A Vac_S[0] center in In2 S1 Si1 (R3m, No. 160) (28-atom cell, from the pure elements) was studied in r2SCAN meta-GGA (remark: doubtful: it includes the strain energy of another functional's geometry), where its E_f equals 2.12 eV. Within HSEsol, the (100) face of F4 Fe1 Mg1 (Cmmm, No. 65) (6.7 Å film) is found to have a magnetic moment of 0.67 Bohr magnetons per atom. The (100) face of BCT-ZnO (11.1 Å film) was studied in HSE06@PBE, where its E_vac − E_CBM equals 4.49 eV. When ZnO (P63mc) is measured, the electron affinity is 4.35 eV (approximate). A S_W[0] center in a sheet of S2 W1 (36-atom cell) was studied in HSEsol, where its E_vac − E_CBM equals 4.76 eV. The (110) surface of Ti2GaAl (Pmmm) (4.6 Å film) was studied in RPBE, where its vacuum work function equals 4.18 eV. Within r2SCAN meta-GGA, a (110) film of FeAl (about 8 Å thick) (remark: doubtful) is found to have a vacuum work function of 4.61 eV. ordered In0.5Ga0.5S (P6_3mc, No. 186) was studied in PBE+D3(BJ), where its formation energy equals -0.62 eV atom⁻¹. HfTiVMoO8 (P2) was studied in r2SCAN meta-GGA, where its magnetic moment equals 0.25 Bohr magnetons per atom. Within MS2, the (010) face of γ-TeO2 (10.2 Å film) is found to have a calculated minimum direct band gap of 3.107 eV. Experimentally, bulk TeO2 (alpha-TeO2 (paratellurite), P41212) has a smallest direct gap of 3.79 eV (powder, diffuse reflectance spectroscopy). Within DFT (PBE), Cd1 Hg1 S1 Te1 (R3m, No. 160) (remark: doubtful: it includes the strain energy of another functional's geometry) is found to have a formation energy of -0.26 eV atom⁻¹. The (100) face of Cs1 F4 H2 K1 (I422, No. 97) (5.9 Å film) was studied in DFT (PBEsol) (remark: doubtful: the cells may differ in a second way, such as a distortion that only some of them made, so their differences needn't come from the stated change), where its calculated minimum direct band gap equals 6.590 eV. A Vac_Te[0] center (next to 3 Sc) in Ge2 Sb1 Sc1 Te5 (P3m1, No. 156) (36-atom cell, from the pure elements) was studied in DFT-LDA (remark: doubtful: it includes the strain energy of another functional's geometry), where its E_f equals 3.39 eV.